With PET-OMAD-S (machine-learned potential), we obtain for Ti₃Cu₄SiGe in P-6, #174 an E_form of -0.43 eV atom⁻¹.
With r2SCAN, we obtain for Ca₂CuGe₂ in C2/m, #12 (-1% axial strain in the [100] direction) a maximum first-shell bond length around germanium of 3.240 Å and a ⟨ε⊥⟩ of 0.209 %.
Calculations on Cu₂MnSiSSe₃ in Cm, #8 with HSE06 yield a maximum atom-resolved spin moment of 4.472 μB.
Measurements on unstrained Fe (bcc, Im-3m) find an ordered moment of 2.2 μB (for Fe, 0 K, neutron diffraction). With PBEsol+SOC, we obtain for bcc Fe (+2% (110) biaxial strain) a density of states N(E) averaged over approximately EF ± 0.2 eV of 0.946 states/eV per atom, a maximum atom-resolved spin moment of 2.135 μB and a maximum magnitude of the site-projected orbital moment of 0.047 μB.
Calculations on LiNbN₂ in R-3m, #166 with PBEsol0 yield a theoretical Eg^dir of 2.897 eV.
With vdW-DF2, we obtain for Mn₂Co₅Pt in P4mm, #99 an E_form of 0.00 eV atom⁻¹.
With PBEsol, we obtain for Mg3Pb4S3Se4 in R3m (+1.12% shear strain between [11-20] and [0001]) (remark: doubtful: the gap is so narrow that the bands may be inverted) a harmonic average of the effective mass of holes over crystal directions of 0.234 m_e.
Calculations on CSe₂ in Pnma, #62 (P = 8 GPa) with r²SCAN+D3(BJ) yield a mean atomic volume of 20.1 A^3/atom.
Calculations on Cd₂Pb₃S₃Se₂ in R-3m, #166 with r2SCAN yield a mean atomic volume of 25.1 A^3/atom.
Calculations on KLiTlAs in R3m, #160 with RPA@r²SCAN yield an E_form of -0.46 eV atom⁻¹.
With r2SCAN, we obtain for RuPd₃Pt₂Si₃ in Amm2, #38 a theoretical VBM–CBM gap of 0.00 eV.
As measured, C5H3I2N (Fmm2) has a volume of 16.30 Å³/atom (148 K, diffraction). With rVV10, we obtain for C5H3I2N in Fmm2 a mean atomic volume of 15.8 A^3/atom.